Simulation summary

Within PBE+D3(BJ), Cu₂CdSiO₄ (P3̄m1) is found to have a volume of 11.7 Å³ per atom.
Measurements on KNO2 (Cm) find a volume of 18.41 Å³/atom (diffraction). Within MACE-MPA-0+D3(BJ) (machine-learned potential), potassium nitrite (Cm) is found to have a volume of 18.6 Å³ per atom.
Within GFN1-xTB (tight binding), Si₃GeSn₂ (Imm2) (+1.5% biaxial strain in the (001) plane) is found to have a volume of 25.8 Å³ per atom.
GaAlNAs (P3m1) (-2% biaxial strain in the (0001) plane) was studied in PBE, where its volume equals 16.3 Å³ per atom.